Simulation summary

With evGW@r²SCAN, we obtain for monoclinic Sn2Pt2S6TeSe (Cm, monoclinic) a theoretical band gap of 1.63 eV.
With PET-OMat-S (machine-learned potential), we obtain for A15 Nb3Au ((111) plane strained biaxially by +3%) a volume of 18.3 Å³/atom. Experiment gives unstrained Nb3Au (Pm-3n) a volume of 17.73 Å³/atom (diffraction).
With r²SCAN+D3(BJ)-ATM, we obtain for Ga5As4Sb (I-4m2) a volume of 23.6 Å³/atom.
With SCAN, we obtain for hexagonal TiTe (titanium monotelluride) (P-6m2, hexagonal) a density of states within about 0.2 eV of the Fermi level of 0.297 states/eV per atom and a mean Fermi velocity of 2.052 10⁵ m/s.
With HSE06, we obtain for tetragonal Ba2LiAuO4 (P4/mmm, tetragonal) a formation energy of -1.81 eV/atom.
With HSE06, we obtain for monoclinic Zn2Hg2Se2STe (Pm, monoclinic) a theoretical band gap of 0.70 eV.
Calculations on NaCl-type cadmium sulfide (+1.5% uniaxial deformation along [001]) with vdW-DF-C09 yield a lowest optical phonon at the zone centre (negative if imaginary) of 115.9 cm⁻¹.
Calculations on Li2CaI4 (C2/m) with HSE06 (remark: without LO-TO splitting) yield a highest zone-center phonon of 306 cm-1.
With PET-OMat-S (machine-learned potential), we obtain for tetragonal MoInO4 (I41md, tetragonal) a volume of 12.5 Å³/atom.
With PBEsol, we obtain for tetragonal Ti2Ag (I4/mmm, tetragonal) (-0.5% uniaxial deformation along [001]) a volume of 16.6 Å³/atom.
Calculations on tetragonal Au6TaNbS8 (P-4m2, tetragonal) with r²SCAN+D3(BJ) yield a volume of 25.3 Å³/atom.
Calculations on monoclinic Li2PbI4 (C2/m, monoclinic) with HSE06 yield a theoretical band gap of 3.36 eV.
Calculations on CaPdH2 (R-3m) with r2SCAN yield a volume of 14.6 Å³/atom.
With SevenNet-0 (machine-learned potential), we obtain for LaRhP (P63/mmc) a lowest optical phonon at the zone centre (negative if imaginary) of 41.99 cm⁻¹.
With HSE06, we obtain for monoclinic Ag2CrInO4 (C2/m, monoclinic) (remark: not the ground state) a theoretical band gap of 2.18 eV.
Calculations on tetragonal AcZn2PAs4 (I-42m, tetragonal) with r2SCAN yield a volume of 23.5 Å³/atom.
With MACE-MPA-0 (machine-learned potential), we obtain for tetragonal MgNi2Al (P4/mmm, tetragonal) (+2.25% uniaxial deformation along [110]) a volume of 13.1 Å³/atom.
Calculations on orthorhombic BaAgAsO4 (Cmcm, orthorhombic) with r2SCAN yield a density of 5.414 g/cm³, a mean distance to the nearest neighbour of 1.921 Å, a lattice constant a of 6.500 Å, a lattice constant b of 9.978 Å, a lattice constant c of 7.266 Å and a mean distance from the Ba site to its 6 nearest neighbours of 2.648 Å.
With PBEsol, we obtain for hexagonal Sr2PdCuAs2 (P-6m2, hexagonal) a density of states within about 0.2 eV of the Fermi level of 0.279 states/eV per atom, a shear modulus (Hill average) of 36.29 GPa, a Young's modulus (Hill average) of 92.59 GPa, an elastic constant C11 of 145.5 GPa, an elastic constant C12 of 73.28 GPa and an elastic constant C13 of 31.19 GPa.
Calculations on cubic RuAu3 (Pm-3m, cubic) (at the lattice parameters of RuPt3) with PET-OMat-S (machine-learned potential) yield a lowest optical phonon at the zone centre (negative if imaginary) of 112.8 cm⁻¹.
With r2SCAN, we obtain for monoclinic ordered HgAs1.5P0.5 (Pc, monoclinic) a mean distance from P to its 2 nearest neighbours of 2.332 Å and a mean distance from As to its 2 nearest neighbours of 2.394 Å.
Calculations on tetragonal HfZr2Ag (P4/mmm, tetragonal) with PET-OMat-S (machine-learned potential) yield a bulk modulus of 100 GPa.
With BEEF-vdW, we obtain for Zr2Se3Te (P3m1) a formation energy of -1.22 eV/atom.
With HSE06, we obtain for orthorhombic LuGa2N3 (Imm2, orthorhombic) (at the lattice parameters of LuAl2N3) a mean distance to the nearest neighbour of 1.949 Å and a mean distance from the Ga site to its 4 nearest neighbours of 1.930 Å.